At the r²SCAN+rVV10 level, KLi2YCl6 (R3, #146) shows a nearest neighbours (Li–Cl) of 2.46 Å, a nearest neighbours (Y–Cl) of 2.65 Å and a nearest neighbours (K–Cl) of 2.97 Å.

At the HSE06 level, BaIn2Br6 (R3, #146) shows a calculated least direct gap of 3.53 eV and a calculated band gap with spin-orbit coupling of 2.86 eV.

Experiment gives BaLa2MnS5 (I4/mcm) a Néel temperature of 58.5 K (by magnetic susceptibility and specific heat, on a polycrystal). According to r2SCAN, BaLa2MnS5 (I4/mcm, #140) has a Neel temperature of 67 K, a mean field temperature of 93 K, a Curie Weiss temperature of -91 K, a magnon bandwidth of 9.9 meV, a fastest magnon speed of 7.3 km/s and a slowest magnon speed of 4.4 km/s.

According to r2SCAN, La3Ge4 (Cmcm, #63) has a reflectance (450 nm) of 51 %, a reflectance (550 nm) of 54 %, a reflectance (633 nm) of 53 % and a reflectance (650 nm) of 53 %.

According to r²SCAN+rVV10, CsTl2HgCl5 (I4/mcm, #140) has a calculated least direct gap with spin-orbit coupling of 2.22 eV.

According to r²SCAN with spin–orbit coupling, Rb2Al2P2S9 (Pmn21) has a valence spin splitting of 4 meV and a conduction spin splitting of 1 meV.

At the r²SCAN+U shifted to the HSE06 gap level, Y3CrO6 (R-3, #148) shows an onset of direct absorption at 1 per μm of 5.02 eV, a calculated onset above band gap of 0.17 eV, an onset of direct absorption at 10 per μm of 6.30 eV, a direct absorption at 589 nm of 0.00 per μm and an efficiency of an ideal solar cell 0.5 μm thick by direct absorption of 0.0 %.

At the r2SCAN level, V6MnFe (P4/mmm, #123) shows a mean spins with what they induce (Mn) of 1.75 μB and a mean spins with what they induce (Fe) of 1.63 μB.